Crystal & System & Method & c [Å] & Density ρ [g/cm^3] & Average nearest-neighbour interatomic distance [Å] & Minimum first-shell coordination distance d$_{min}$ of Ga [Å] & Largest Ga–ligand distance in the first coordination shell [Å] & Strain perpendicular to the (10$\bar{1}$0) plane [%] & experimental value \\
\hline
wurtzite GaAs & (10$\bar{1}$0) biaxial strain, ε = +1% & PBEsol & 6.640 & 5.229 & 2.451 & 2.451 & 2.477 & -0.544 & unstrained GaAs (F-43m): density 5.3161 g/cm³ (298 K, given as specific gravity); unstrained GaAs (P63mc): a = 3.989, c = 6.564 Å (powder) \\